Q: What does HSE12+SOC give for the (11-20) Sc3GeS2 surface (P-3m1) (3.7 Å thick film)?
A: The workfunction is 3.41 eV.

Q: What does r2SCAN give for the (11-20) MgV4AlC2 surface (P-6m2) (7.3 Å thick film)?
A: The workfunction is 3.64 eV.

Q: What does PBEsol give for the (101) BaNiAuP surface (P4/nmm) (11.0 Å thick film)?
A: The workfunction is 3.12 eV.

Task: estimate the LDA result for a (111) slab of Ir3Rh (film thickness ~9 Å).
Answer: workfunction 5.76 eV

Task: estimate the LDA result for a (001) slab of YFe4Sn6 (approximately 9 Å thick, indexed in the unit cell of the ordered structure).
Answer: workfunction 4.72 eV

Task: estimate the WC result for the (010) Au2GaTe3 surface (Cc) (6.6 Å thick film).
Answer: workfunction 5.10 eV

Task: estimate the BEEF-vdW result for the (100) surface of Ni3Cu4 (C2/m) (4.1 Å film).
Answer: workfunction 4.83 eV

Q: What does PBEsol give for the (010) Zr2Mo3Si4 surface (P21/c) (10.1 Å thick film)?
A: The workfunction is 3.77 eV.

Q: What does r2SCAN give for the (010) Ba2Ag2Sn surface (C2/c) (6.3 Å thick film)?
A: The workfunction is 2.43 eV.

Task: estimate the r2SCAN result for the (10-10) surface of Sc2Pd4ZnIn (R-3m) (5.2 Å film).
Answer: workfunction 3.86 eV

Q: What does TM give for the (10-11) surface of Pt3Ag2 (R-3m) (9.6 Å film)?
A: The workfunction is 5.01 eV.

Q: What does BEEF-vdW give for the (100) PtSn4 surface (P4/nbm) (9.7 Å thick film)?
A: The workfunction is 4.38 eV.
In the lab, PtSn4 (orthorhombic PtSn4, Ccce) shows a work function of 4.7 eV (film, (010) face, photoemission secondary electron cut-off).